Simulation summary

When calcite-type VBO3 is calculated with r2SCAN+U, the cell volume per atom is 9 A^3/atom. As measured, VBO3 (R-3c) has a volume of 8.64 Å³/atom (diffraction). We ran r²SCAN on V6CaO16 in Pm and found that its cell volume per atom is 13 A^3/atom. We ran r2SCAN+rVV10 on PrSiS3 in P21/c and found that its cell volume per atom is 23 A^3/atom. When MgBr2·6H2O in C2/m is calculated with r2SCAN+rVV10, the cell volume per atom is 11 A^3/atom. We ran GGA-PBEsol on WInN2 in P-6m2 and found that its cell volume per atom is 13 A^3/atom. We ran HSEsol on AuGaS2 in Ibam and found that its cell volume per atom is 22 A^3/atom. When La2GeS in I41/amd is calculated with r²SCAN, the cell volume per atom is 28 A^3/atom. We ran r²SCAN on IrRe6 in P63/m (NM calculation) and found that its cell volume per atom is 15 A^3/atom. We ran r2SCAN+U on TiVO3 in C2/m and found that its cell volume per atom is 11 A^3/atom. When PON in I212121 is calculated with r²SCAN, the cell volume per atom is 12 A^3/atom. We ran rev-vdW-DF2 on Ge2Br in P-3m1 and found that its cell volume per atom is 28 A^3/atom. We ran r²SCAN on monoclinic WO2 in P21/c and found that its cell volume per atom is 11 A^3/atom. As measured, it has a volume of 11.09 Å³/atom (diffraction). When Pt2BaB2 in I4/mmm is calculated with GGA-PBEsol, the cell volume per atom is 17 A^3/atom. We ran r²SCAN on Al4ZnON4 in Cmc21 and found that its cell volume per atom is 11 A^3/atom. We ran HSE on Pa3NaO8 in Pm-3m and found that its cell volume per atom is 13 A^3/atom. When Mn2MgCaO4 in Pc is calculated with r²SCAN, the cell volume per atom is 14 A^3/atom.